Simulation summary

Calculations on HfMnRu2 (P4/mmm) (on the lattice of NbMnRu2) with optB88-vdW+SOC yield a theoretical band-gap energy of 0.0 eV. Calculations on MnGaGe (P4/nmm, no. 129) (-0.8% uniaxial strain along [100]) with AM05 yield a theoretical band-gap energy of 0.0 eV. Calculations on GaAl2P2As (P3m1, no. 156) with PBE0-1/3 yield a theoretical band-gap energy of 3.3 eV. Calculations on MgAg2GeSSe3 (Cm) (on the lattice of MgAg2SiSSe3) with M06-2X yield a theoretical band-gap energy of 4.0 eV. Calculations on Fe6SnGe (P4/mmm, no. 123) (on the lattice of Fe6GaGe) with HSE06 (remark: doubtful: it relaxed to a cell whose proportions differ from the given one's by over 8%) yield a theoretical band-gap energy of 0.0 eV. Calculations on calcium metagermanate perovskite (Pnma, no. 62) (-0.75% biaxial strain in the (100) plane) with evGW0@PBEsol yield a theoretical band-gap energy of 4.5 eV. Calculations on Ta5Pt (C2/m, no. 12) (+0.75% biaxial strain in the (100) plane) with HSE06 yield a theoretical band-gap energy of 0.0 eV. Calculations on WTaGe2Si2 (Cm, no. 8) with r2SCAN yield a theoretical band-gap energy of 0.0 eV. When unstrained Sr2YNbO6 (P21/c) is measured, the band gap is 3.9 eV (powder, diffuse reflectance). With SCAN0, we obtain for strontium yttrium niobate (Sr2YNbO6) (C2/m, no. 12) (on the lattice of Sr2ScNbO6) a theoretical band-gap energy of 6.2 eV. Experimentally, unstrained LuH2 (cubic fluorite, Fm-3m) has a band gap of 0 eV (metallic, no gap). With HSE06, we obtain for fluorite-type lutetium dihydride (+1.5% shear strain between [001] and [110]) a theoretical band-gap energy of 0.0 eV. With evGW0@r2SCAN, we obtain for Cu2HgSiSeS3 (Cm, no. 8) a theoretical band-gap energy of 1.1 eV. Calculations on CuAuIn4 (P4/mmm, no. 123) with r2SCAN+rVV10 yield a theoretical band-gap energy of 0.0 eV. Experiment gives unstrained GaN (P63mc) a band gap of 3.39 eV (300 K). Calculations on wurtzite gallium nitride (P63mc, no. 186) (+2.4% uniaxial strain along [1-100]) with B3LYP yield a theoretical band-gap energy of 3.4 eV. Calculations on SnPbGe2 (Pmc21, no. 26) with AM05+SOC yield a theoretical band-gap energy of 0.0 eV. With PBEsol+DMFT, we obtain for pyrochlore Lu2V2O7 (at 12 GPa) a theoretical band-gap energy of 0.5 eV. Calculations on SrBO3 (P1, no. 1) (on the lattice of BaBO3) with LAK yield a theoretical band-gap energy of 3.9 eV. Calculations on TeOBr2 (Pca21, no. 29) with rVV10 yield a theoretical band-gap energy of 1.9 eV. Experiment gives unstrained ZnS (4H, P63mc) a band gap of 3.85 eV. Calculations on 4H-zinc sulfide (+6.75% shear strain between [1-100] and [11-20]) with vdW-DF3-opt1 yield a theoretical band-gap energy of 1.9 eV. With HSE06, we obtain for L12 VPt3 (+1.5% uniaxial strain along [001]) a theoretical band-gap energy of 0.0 eV. With M06-SX, we obtain for YPt2Li (I4/mmm) a theoretical band-gap energy of 0.0 eV. With HSE06, we obtain for Ba2Y2AgAuSe2Te4 (Amm2) a theoretical band-gap energy of 1.5 eV. In the lab, V3Si (phase not stated) shows a band gap of 0 eV (a metal, no gap). With r2SCAN+SOC, we obtain for V3Si (P4/mmm) a theoretical band-gap energy of 0.0 eV. With HSE06, we obtain for Li2PbI4 (C2/m, no. 12) a theoretical band-gap energy of 3.4 eV. Calculations on half-Heusler TiPtGe with HSE06 yield a theoretical band-gap energy of 1.7 eV. With HSE06, we obtain for AlNiCu2 (Pmm2, no. 25) (on the lattice of IrNiCu2) a theoretical band-gap energy of 0.0 eV. With optPBE-vdW, we obtain for Zn3S2Se (R3m, no. 160) a theoretical band-gap energy of 1.4 eV. Calculations on Ca2CN2F2 (P-3m1, no. 164) with B1WC yield a theoretical band-gap energy of 5.4 eV. Calculations on Mg5Se3Te2 (Imm2) with GW (G₀W₀@r2SCAN) yield a theoretical band-gap energy of 3.5 eV. Calculations on Ga4TeSeS2 (Cm, no. 8) with HSE06+D3 yield a theoretical band-gap energy of 1.8 eV. With WC, we obtain for Sc3AgAl3Ge2 (P-62m) a theoretical band-gap energy of 0.0 eV. Experimentally, unstrained AgGaS2 (I-42d) has a band gap of 2.62 eV (298 K). With r2SCAN, we obtain for silver gallium sulfide (AgGaS2) (I-42d, no. 122) (on the lattice of AgInS2) a theoretical band-gap energy of 1.1 eV. With HSE06, we obtain for B4P3Sb (Amm2) a theoretical band-gap energy of 1.1 eV.